We ran PET-MAD-S 1.6 (machine-learned potential) on Cu4HgSn [C2/m] and found that its lowest optical phonon at the zone centre (negative if imaginary) is 58.58 cm⁻¹.
We ran GGA-PBEsol on Pb3Hg2Se5 [R-3m] and found that its formation energy is -0.36 eV per atom.
When Ba3Ag2P4 [C2/m] is calculated with rev-vdW-DF2 (remark: doubtful), the density of states within about 0.2 eV of the Fermi level is 0.326 states/eV per atom.
When ZrIr2Pt [P4/mmm] is calculated with PET-OMAD-S (machine-learned potential), the elastic constant C44 is 178.0 GPa, the Poisson's ratio (Hill average) is 0.257, the longitudinal speed of sound in a polycrystal is 5.041 km/s, the transverse speed of sound in a polycrystal is 2.885 km/s and the elastic Debye temperature is 383.9 K.
We ran GGA-PBEsol on Zn3PrBi2 [P-3m1] ((0001) biaxial strain, ε = +3.6%) and found that its calculated band gap is 0.00 eV.
We ran GGA-PBEsol on SnBi2ZrO6 [R3] and found that its volume is 15.0 Å³ per atom.
When Mg2Ta2O7 [C2/m] is calculated with SevenNet-0 (machine-learned potential), the lowest optical phonon at the zone centre (negative if imaginary) is 46.00 cm⁻¹.
We ran PET-OMat-S (machine-learned potential) on Sr3Ga2SnGe [Imm2] and found that its shear modulus (Hill average) is 24.05 GPa, its Young's modulus (Hill average) is 59.00 GPa, its Poisson's ratio (Hill average) is 0.227, its longitudinal speed of sound in a polycrystal is 3.798 km/s, its transverse speed of sound in a polycrystal is 2.258 km/s and its elastic Debye temperature is 239.9 K.
When ordered Sn0.2Ge0.8S0.6Te0.4 [I4mm] is calculated with rSCAN (remark: doubtful: it includes the strain energy of another functional's geometry), the formation energy is -0.11 eV per atom.
When ordered Ba0.5Sr0.5FeO3 [P4/mmm] is calculated with OFR2 (remark: doubtful), the spin polarisation near the Fermi level is -19.90 %.
When C10H10Cl2CdN6O2 [P-1] (P = 1 GPa) is calculated with rVV10, the calculated smallest direct gap is 2.370 eV.
When CrFeIr2 [Pmmm] ((001) biaxial strain, ε = +2%) is calculated with DFT-LDA, the mean in-plane stress, positive in tension is 13.30 GPa.
We ran GGA-PBEsol on Y3CuAg2Sn3 [P-62m] (keeping the Y3CuAg2Al3 lattice) and found that its density of states within about 0.2 eV of the Fermi level is 0.574 states/eV per atom.
When L12 CrPd3 ((001) biaxial strain, ε = +0.8%) is calculated with MACE-MPA-0 (machine-learned potential), the energy relative to the unstrained cell is 1.153 meV/atom and the mean in-plane stress, positive in tension is 1.496 GPa.
We ran HSE06+D3 on C2N2S3 [Pnma] (P = 6 GPa) and found that its lattice constant a is 9.622 Å, its lattice constant b is 11.85 Å, its lattice constant c is 3.716 Å, its density is 2.323 g/cm³, its mean distance to the nearest neighbour is 1.428 Å and its shortest distance from S to its first shell of neighbours is 1.664 Å. Experimentally, C2N2S3 (Pnma) has a = 10.14, b = 12.82, c = 4.35 Å (diffraction, on the paper's own axes).
When ScCu2Zn [P4/mmm] (ordering with P4/mmm symmetry, 33% of pairs unlike) is calculated with RPA@r2SCAN, the energy relative to the Fm-3m order is 68.97 meV/atom.
When Fe2AlSe2 [I4/mmm] is calculated with PET-OMat-S (machine-learned potential), the formation energy is 0.01 eV per atom.
When HgZnSSe [P63mc] is calculated with MACE-MPA-0 (machine-learned potential) (remark: without LO-TO splitting), the highest zone-center phonon is 296 cm⁻¹.
When mitrofanovite Pt3Te4 [R-3m] is calculated with r2SCAN+rVV10, the density of states within about 0.2 eV of the Fermi level is 0.307 states/eV per atom.
We ran HSE06 hybrid DFT on ZrPdGe [Pnma] and found that its calculated band gap is 0.00 eV.
When ZrGa2-type TiAl2 ((100) biaxial strain, ε = +1.5%) is calculated with HSE06 hybrid DFT, the density of states within about 0.2 eV of the Fermi level is 0.302 states/eV per atom, the energy relative to the unstrained cell is 5.097 meV/atom and the mean in-plane stress, positive in tension is 3.441 GPa.
When ordered Sn2CTe0.5Se0.5 [P-6m2] (P = 6 GPa) is calculated with HISS, the volume is 18.6 Å³ per atom.
When Fe6Al2GaB6 [C2/m] is calculated with PBEsol+DMFT, the largest lasting moment of a d shell in the paramagnet is 0.691 μB, the largest instantaneous moment of a d shell is 1.780 μB and the mass enhancement of the quasiparticles is 2.116.
When InAlPAs [P3m1] is calculated with r2SCAN meta-GGA, the elastic constant C13 is 36.10 GPa, the elastic constant C33 is 152.6 GPa, the elastic constant C44 is 30.98 GPa, the Poisson's ratio (Hill average) is 0.275, the Vickers hardness (empirical estimate) is 5.715 GPa and the longitudinal speed of sound in a polycrystal is 5.357 km/s.